Computed values

According to DFT-LDA, Li in Fm-3m has a bulk modulus B_0 of 15 GPa. In the lab, Li (bcc, Im-3m) shows a bulk modulus of 11.402 GPa (298 K, annealed).
According to GGA-PBE, osbornite (TiN) has an average volume per atom of 9.6 Å^3/atom. In experiments on TiN (Fm-3m), the volume is 9.49 Å³/atom (diffraction).
According to r²SCAN, NiGe2 in No. 64 (ε_biax = -2% in the (001) plane) has an average volume per atom of 14.4 Å^3/atom.
At the DFT-LDA level, hexagonal K3Bi in No. 194 shows an elastic constant C33 of 28.80 GPa, an elastic constant C44 of 5.07 GPa, a VRH Poisson's ratio of 0.265, an aggregate compressional wave velocity V_P of 2.633 km s⁻¹, a transverse elastic wave velocity in the polycrystal of 1.488 km s⁻¹ and a Debye temperature from elastic wave velocities of 142.4 K.
According to GGA-PBEsol, LaLuTaNbO8 in No. 3 (ε_biax = +2% in the (010) plane) has an average volume per atom of 12.9 Å^3/atom.
At the r²SCAN level, AlGaB4N6 in No. 6 (ε_biax = -1% in the (001) plane) shows a lattice parameter a of 4.734 Å, a lattice parameter b of 2.738 Å, a c of 6.848 Å, a ρ of 4.190 g cm⁻³, a mean nearest-neighbour (NN) spacing of 1.590 Å and a minimum distance from N to its nearest neighbors of 1.502 Å.
According to GGA-PBE, SnGe2Si7 in No. 160 has a lattice parameter a of 3.985 Å, a c of 48.88 Å, a ρ of 3.413 g cm⁻³, a mean nearest-neighbour (NN) spacing of 2.397 Å, a minimum distance from Ge to its nearest neighbors of 2.430 Å and a longest Ge–neighbour distance in the first coordination sphere of 2.669 Å.
According to DFT-LDA, KCuF3 in Pm-3m has a formation energy of -2.41 eV per atom.
According to GGA-PBEsol, SrHfO3 in No. 99 (remark: doubtful) has a wavenumber of the lowest-lying optical phonon at the Brillouin zone centre (negative if imaginary) of 38.80 cm⁻¹.
At the GGA-PBEsol level, RbSn2AsBr2 in No. 187 shows a bulk modulus B_0 of 31 GPa.
According to LAK, VW2Si6 in No. 69 has a formation energy of -0.25 eV per atom.
According to RPBE, a two-dimensional (2D) nanosheet of GaSbSe3 has a work function of 5.04 eV.